First-principles data

Q: What does PBEsol give for Au3 Cu4 Pd1 Sn4 (#38) (-1.5% strain applied along the [100] axis)?
A: The a is 5.595 angstrom, the unit-cell edge length b is 5.684 angstrom, the unit-cell edge length c is 13.01 angstrom, the calculated density is 11.45 g/cm3, the mean nearest-neighbor separation is 2.655 angstrom and the shortest center-to-vertex distance in the Sn coordination polyhedron is 2.666 angstrom.

Task: estimate the r2SCAN result for spinel CdCr2S4 (Fd-3m).
Answer: calculated energy gap 1.16 eV
Experiment gives it an optical gap of 1.57 eV (spinel, absorption edge).

Task: estimate the PBEsol result for an ultrathin sheet of Pt1 S4 Zr1 (uniaxially strained in-plane by -1%, normal to a shortest lattice vector).
Answer: calculated minimum direct band gap 0.993 eV

Q: What does HSE06@PBE give for BeCd4Zn3Se8 (Pm)?
A: The calculated energy gap is 1.96 eV.

Q: What does PBE give for B2 Ir3 La1 (#191)?
A: The average volume per atom is 14.1 Å³ per atom.
In experiments on B2 Ir3 La1 (P6/mmm), the volume is 13.82 Å³/atom (diffraction).

Q: What does MACE-MPA-0 (machine-learned potential) give for C2 Nb1 Si1 (#156)?
A: The average volume per atom is 12.4 Å³ per atom.

Q: What does PBE give for In4 S1 Se1 Te2 (#8) (-2.25% (100) biaxial strain, out-of-plane dimension fixed)?
A: The mean nearest-neighbor separation is 2.794 angstrom, the shortest center-to-vertex distance in the Se coordination polyhedron is 2.650 angstrom and the maximum distance from Se to its first-shell neighbors is 2.650 angstrom.

Q: What does PBEsol give for L12 AuAg3 (remark: doubtful)?
A: The average Fermi velocity is 10.72 10⁵ m/s.

Q: What does HSE06@PBE give for Bi1 Hf1 K1 O6 Sr1 (#216) ((001) plane strained biaxially by +1.5%)?
A: The calculated minimum direct band gap is 3.121 eV.

Q: What does GW (G0W0@PBE) give for MoSeTe (P-6m2)?
A: The calculated minimum direct band gap is 1.013 eV.

Q: What does SCAN give for trigonal dilithium hexafluorozirconate ((0001) plane strained biaxially by +1%) (remark: doubtful)?
A: The electron band mass is 4.51 m0.

Task: estimate the r²SCAN+rVV10 result for Ge1 Hf2 O8 Sn1 (#71) ((001) plane strained biaxially by -0.8%).
Answer: directionally averaged hole effective mass (harmonic mean) 1.625 m0, strain-induced change in total energy 3.341 meV atom⁻¹ and direction-averaged in-plane stress σ_ip (positive for tension) -5.428 GPa